DFT (LDA) gives cubic KCdF3 (space group Pm-3m) a frequency of the lowest Γ-point optical mode (negative values denote imaginary frequencies) of -58.83 1/cm.
PBE+D3(BJ) predicts that Mo3ReS8 (space group P-6m2) (at 2 GPa) has a relative volume variation of -3.327 %.
DFT-PBE gives FeNi5 (space group P-3m1) a ΔHf of -0.01 eV atom⁻¹.
revPBE predicts that NbWO4 (space group #65) (+1.6% [010] uniaxial strain) has a theoretical energy gap of 0.00 eV.
DFT-PBEsol gives AuGa2 (space group #164) a ΔHf of -0.13 eV atom⁻¹.
DFT-PBEsol gives In2GaP3 (space group #156) a C33 of 141.2 GPa, a C44 of 31.96 GPa, a Voigt-Reuss-Hill Poisson ratio ν_VRH of 0.280, an empirically estimated Vickers hardness of 5.510 GPa, an isotropic aggregate VP of 5.100 km/s and a vt (polycrystal) of 2.817 km/s.
MACE-MPA-0+D3(BJ) (machine-learned potential) gives CdCl2-type MgCl2 ((0001) biaxial strain, ε = +2.4%) a strain energy of 7.092 meV per atom and an average of the two in-plane principal stresses (tension taken as positive) of 2.055 GPa.
r2SCAN+D3(BJ) predicts that NbMoSe3Te (space group #156) ((0001) biaxial strain, ε = +1%) has a V/N of 22.8 Å³ per atom.
DFT-PBEsol predicts that TaNbIr2 (space group #123) ((001) biaxial strain, ε = -1.6%) (remark: without LO-TO splitting) has a highest phonon wavenumber at q = 0 (without LO–TO splitting) of 222 1/cm.
PET-OMat-S (machine-learned potential) predicts that C (space group Fd-3m) (+0.5% biaxial strain in the (111) plane) has a V/N of 5.8 Å³ per atom. As measured, unstrained C (Fd-3m) has a volume of 5.67 Å³/atom (293 K, diffraction).
DFT-PBE predicts that Zr5Nb2N7 (space group #12) has a V/N of 11.8 Å³ per atom.
DFT-r2SCAN gives C15 NaPt2 (space group #227) (remark: doubtful) a density of electronic states g(E) within roughly 0.2 eV on either side of the Fermi level of 0.373 states/eV per atom.